orthorhombic tridymite (SiO2) [C222_1, no. 20], (1 1 0) slab, film thickness 4.4 Å | DFT-PBE | specific surface energy: 0.5 J m-2; vs expt.: SiO2 (phase not stated): mean surface energy = 0.3 J/m²
Ba2PCl [R-3m, no. 166] | SCAN (remark: doubtful: it includes the strain energy of another functional's geometry) | enthalpy of formation: -2.0 eV atom⁻¹
GeSSe [P3m1, no. 156] | PBEsol+D3(BJ) | enthalpy of formation: -0.3 eV atom⁻¹
Cd2YBiO4Br2 [Pm] | MACE-MPA-0 (machine-learned potential) | θD^el: 194.5 K
AlVLi2O4 [Pmmn, no. 59] | r²SCAN+D3(BJ) | magnetization M: 0.2 μB/atom
(11-20) AgCo surface [P-6m2, no. 187], film thickness 5.3 Å | DFT-PBEsol | vacuum work function: 4.4 eV
FeScLa2O6 [P-6m2, no. 187] | r²SCAN+rVV10 (remark: not the ground state) | magnetization M: 0.5 μB/atom
fcc Pd, Au(Pd) center, sublattice concentration 1/27 | DFT (r2SCAN) (remark: doubtful: it includes the strain energy of another functional's geometry) | ΔE_sub: -0.2 eV
1T-PtSe2, 2D form, number of layers: 1 | DFT-PBEsol | valence band maximum below the vacuum level: 5.7 eV
Al2InYSc2N6 [P1, no. 1], C(N) center (site 2 of 6), dopant: C, 5.56% | DFT (LDA) | calculated maximum gap around the Fermi energy: 1.853 eV | calculated HOMO-LUMO gap: 0.291 eV
MgCl2 [Pmma, no. 51] | rev-vdW-DF2 (remark: doubtful) | directional harmonic mean hole mass ⟨1/mh*⟩⁻¹: 1.307 m_e
(1 1 1) Cu3Au-type Ni3Mn surface, film thickness 4.0 Å | DFT-PBEsol | magnetization M: 1.4 μB/atom
(0 0 1) Ti2ZrN3 surface [Immm, no. 71], film thickness 4.6 Å | DFT (LDA) (remark: doubtful: it includes the strain energy of another functional's geometry) | specific surface energy: 3.4 J m-2
Pt2GeSi [Pmn21], Al substituting for Ge, 1 in 8 | DFT-PBEsol | cell length a: 3.618 Å | length of lattice vector b: 5.692 Å | c-axis length: 6.010 Å | mean dopant–neighbour distance over the 8 closest atoms: 2.653 Å | ΔV_atom/V_atom: -0.426 %
(11-20) delafossite CuYO2 surface [R-3m, no. 166], film thickness 3.5 Å | DFT-PBEsol | valence band maximum below the vacuum level: 4.8 eV
Bi2Sb2SeTe5 [Cm] | DFT-PBEsol | frequency of the lowest Γ-point optical mode (negative values denote imaginary frequencies): 34.31 cm⁻¹
Ti3NbSi8 [Amm2] | DFT (LDA) | density of states within about 0.4 eV of the Fermi energy: 0.333 states/eV per atom
CoMo, (101) surface slab, ~8 Å slab cut parallel to {111} of the cubic parent structure, with Ir occupying the outermost Co sites | r²SCAN+SOC | density of states within about 0.2 eV of the Fermi energy: 0.949 states/eV per atom
Ni [Fm-3m, no. 225] | DFT (LDA) | magnetization M: 0.6 μB/atom; vs expt.: saturation moment per atom = 0.604 μB (extrapolated to 0 K)
GaInSeTe [R3m, no. 160], Te(In) (q = 0) center, 28-atom supercell, +1% in-plane biaxial strain, (0001)-oriented in the ordered crystal's frame | PBE+D3(BJ) | calculated HOMO-LUMO gap: 0.000 eV
AlGa2NAs2 [Imm2, no. 44] | DFT-PBEsol | enthalpy of formation: -0.3 eV atom⁻¹
AlWMo [I4mm], (100) surface, 6.5 Å film | DFT (r2SCAN) | vacuum work function: 3.9 eV
anatase TiO2 [I41/amd], (110) surface, 6.7 Å film | HSEsol | valence band maximum below the vacuum level: 7.6 eV; vs expt.: TiO2 (anatase, I41/amd): ionisation energy = 7.3 eV (valence band maximum relative to vacuum)
LiCo2GaO4 [C2/m] | DFT-PBEsol | calculated bandgap: 0.0 eV
GaMnGe [P4/nmm, no. 129] | DFT-PBEsol | magnetization M: 0.7 μB/atom; vs expt.: saturation moment per atom = 0.5533 μB (4.2 K, saturation magnetization)
Ti3WSi4 [Pmm2, no. 25], Sc(Ti) center (site 1 of 3), sublattice concentration 1/12 | DFT (LDA) (remark: doubtful: it includes the strain energy of another functional's geometry) | ΔE_sub: 0.4 eV
froodite (PdBi2), (0 1 0) slab, film thickness 6.4 Å | DFT-PBE | vacuum work function: 4.2 eV
AlZn2Zr [P4/mmm, no. 123], Cd(Al) center, dopant: Cd, 25% | DFT-PBE | density of states within about 0.4 eV of the Fermi energy: 0.413 states/eV per atom
ilmenite-type ZnSnO3 [R-3] | DFT (LDA) (remark: doubtful: it includes the strain energy of another functional's geometry) | enthalpy of formation: -1.9 eV atom⁻¹
(10-10) Ca2BaF6 surface [P-3m1, no. 164], film thickness 14.0 Å | HSE06@PBE | calculated Eg^dir: 7.719 eV
alpha-Ge3N4, V(Ge) (q = 0) center (site 1 of 2), 28-atom supercell | SCAN | net magnetic moment of the simulation cell (spin only): 4 μ_B | maximum local spin moment: 0.655 μ_B
SnZnMgO4 [Imma, no. 74] | DFT-PBE | bulk modulus B: 145 GPa